First-principles data

When A15 GaMo3 ((110) plane strained biaxially by +2.4%) is calculated with PET-OMAD-S (machine-learned potential), the volume is 15.2 Å³ per atom. In the lab, unstrained GaMo3 (Pm-3n) shows a volume of 15.05 Å³/atom (35 K, diffraction).

When BaPbSe6V2 (P-6m2, #187) (at 6 gigapascals) is calculated with PET-OMat-S (machine-learned potential), the volume is 22.3 Å³ per atom.

When Al3NPAs (P3m1) is calculated with r²SCAN, the volume is 17.6 Å³ per atom.

We ran PW91 on C3HfTa2 (Immm, #71) and found that its formation energy is -0.85 eV per atom.

We ran RPBE on AgInSe2 (P3m1, #156) (remark: doubtful) and found that its mean Fermi velocity is 1.949 10⁵ m/s.

When ordered InP0.625As0.375 (Pm, #6) (ε = +2.4% along [100], all other strain components zero) is calculated with PET-OMAD-S (machine-learned potential), the energy relative to the unstrained cell is 5.339 meV/atom and the uniaxial stress, positive in tension is 2.630 GPa.

When LiSiY (P-62m, #189) is calculated with PBEsol (remark: doubtful), the density of states within about 0.2 eV of the Fermi level is 0.106 states/eV per atom.

When a two-dimensional crystal of NbS6TaW is calculated with PBE, the density of states within about 0.2 eV of the Fermi level is 0.331 states/eV per atom.

When In5P4As (Imm2) (+1.5% uniaxial strain along [010]) is calculated with SevenNet-l3i5 (machine-learned potential), the energy relative to the unstrained cell is 1.563 meV/atom and the uniaxial stress, positive in tension is 1.229 GPa.

We ran LDA on ordered CsSn0.5Si0.5O2 (P-3m1, #164) and found that its density of states within about 0.2 eV of the Fermi level is 0.365 states/eV per atom.

We ran PBEsol on MoPtSi (F-43m, #216) and found that its density is 10.50 g/cm³, its mean distance to the nearest neighbour is 2.540 Å, its lattice constant a is 5.867 Å and its mean distance from the Pt site to its 8 nearest neighbours is 2.540 Å.

We ran r2SCAN+D3(BJ) on ordered Cs0.5Rb0.5GeBr3 (Pm, #6) and found that its mean electron effective mass is 0.63 electron masses.

We ran PET-MAD-S 1.6 (machine-learned potential) on cubic NbO3Sr ((001) plane strained biaxially by -0.5%) and found that its volume is 13.1 Å³ per atom. As measured, unstrained NbO3Sr (Pnma) has a volume of 13.07 Å³/atom (diffraction).

We ran MACE-MPA-0 (machine-learned potential) on SnWO5 (Pmc21) (+1.6% biaxial strain in the (100) plane, other dimensions held) (remark: doubtful: it relaxed to a cell whose proportions differ from the given one's by over 8%) and found that its mean in-plane stress, positive in tension is 1.183 GPa.

We ran HSE06@PBE on RuGa3 (P42/mnm) and found that its calculated band gap is 0.85 eV.

We ran r²SCAN on Ag2NiSn (Pm, #6) and found that its formation energy is 0.10 eV per atom.

When AlAs3Ba3 (Cmce, #64) is calculated with PBE, the mean electron effective mass is 0.62 electron masses.

When alpha-AlLiO2 (R-3m, #166) (-1.5% [0001] uniaxial strain) is calculated with PBEsol, the calculated band gap is 6.23 eV.

We ran PBE on hcp Ru (P63/mmc, #194) and found that its volume is 13.9 Å³ per atom. As measured, it has a volume of 13.57 Å³/atom (diffraction).

We ran MACE-MPA-0 (machine-learned potential) on LiNbO3 (P4/mbm, #127) and found that its volume is 11.8 Å³ per atom. Experiment gives LiNbO3 (R3c) a volume of 10.55 Å³/atom (diffraction).

We ran PBEsol on CaPbPd2Zr (Cmmm, #65) (at 3 gigapascals) and found that its longest distance from Pb to its first shell of neighbours is 3.476 Å and its change in volume is -3.081 %.

When AgInO (Cmme, #67) is calculated with PBEsol, the formation energy is -0.32 eV per atom.

When WMoSe4 (P-6m2) (+1% biaxial strain in the (0001) plane) is calculated with rev-vdW-DF2, the hole mass (harmonic mean over directions) is 0.889 m_e, the energy relative to the unstrained cell is 2.627 meV/atom and the mean in-plane stress, positive in tension is 2.112 GPa.

When Al2CaSi2 (P-3m1, #164) is calculated with PBEsol, the volume is 20.6 Å³ per atom. In experiments on it, the volume is 21.11 Å³/atom (diffraction).

When Hg3S2Se (P-3m1) is calculated with PBEsol (remark: without LO-TO splitting), the highest zone-center phonon frequency is 211 cm⁻¹.

We ran r²SCAN on CuAu-I ordered Ga0.5In0.5As (at 1.5 gigapascals) and found that its volume is 25.0 Å³ per atom.

When ordered Hg0.5Zn0.5Se0.5Te0.5 (R3m, #160) is calculated with r²SCAN, the formation energy is -0.43 eV per atom.

We ran PBE on InGa2P3 (P3m1) (at 8 GPa) and found that its volume is 20.6 Å³ per atom.

We ran PET-OMAD-S (machine-learned potential) on Al5AsSb4 (R3m) and found that its formation energy is -0.16 eV per atom.

We ran revPBE on B2FeMoW (Cmmm, #65) (remark: doubtful: it includes the strain energy of another functional's geometry) and found that its formation energy is -0.42 eV per atom.

We ran PBE on AlInO3 (R3m, #160) (+1.6% [0001] uniaxial strain) and found that its lattice constant a is 3.262 Å, its lattice constant c is 18.44 Å, its density is 5.563 g/cm³, its mean distance to the nearest neighbour is 1.965 Å, its shortest distance from Al to its first shell of neighbours is 1.883 Å and its longest distance from Al to its first shell of neighbours is 1.936 Å.

We ran PBEsol on wurtzite InAs (P63mc) (-2% biaxial strain in the (0001) plane) and found that its energy relative to the unstrained cell is 9.037 meV/atom and its mean in-plane stress, positive in tension is -2.504 GPa.